crystal, symmetry, system, method, remark, result, lab value
MnRhF6, R-3, on the lattice of CoRhF6, PBEsol, -, net magnetization 0.50 μB/atom, -
tetragonal ordered SrScIn0.75Ga0.25, I4mm, -, PBEsol, -, formation energy -0.35 eV/atom, -
SiGe9, I-4m2, -1.6% uniaxial strain along [110], HSE06, -, strain averaged over the two transverse directions 0.429 %, -
hexagonal ScPd2Zn3, P6/mmm, -, r2SCAN, -, formation energy -0.60 eV/atom, -
cubic AgIn2, Fm-3m, -, PET-OMAD-S (machine-learned potential), -, cell volume per atom 23.4 Å³/atom, AgIn2 (I4/mcm): volume = 22.17 Å³/atom (diffraction)
InSb2O4Br, P4/mmm, -, r2SCAN, without LO-TO splitting, top zone-centre optical mode 567 1/cm, -
tetragonal BaRu2GeAs, I4mm, -, HSE06, without LO-TO splitting, top zone-centre optical mode 291 1/cm, -
tetragonal Zr2AgIn, P4/mmm, -, r2SCAN+rVV10, -, cell volume per atom 20.6 Å³/atom, -
hexagonal Pt2B, P6_3/mmc, +0.75% (0001) biaxial strain, PET-OMat-S (machine-learned potential), without LO-TO splitting, top zone-centre optical mode 454 1/cm, -
tetragonal Ta2Cu, I4/mmm, in the unit cell of Ta2Pt, HSE12s, -, lowest q = 0 optical phonon frequency ν_opt (minus sign if imaginary) 90.44 1/cm, -
cubic Hf3Zn, Pm-3m, -, PBEsol, -, bulk modulus B_0 113 GPa, -
cubic Rb2NaAlH6, Fm-3m, -, r2SCAN, -, formation energy -0.34 eV/atom, -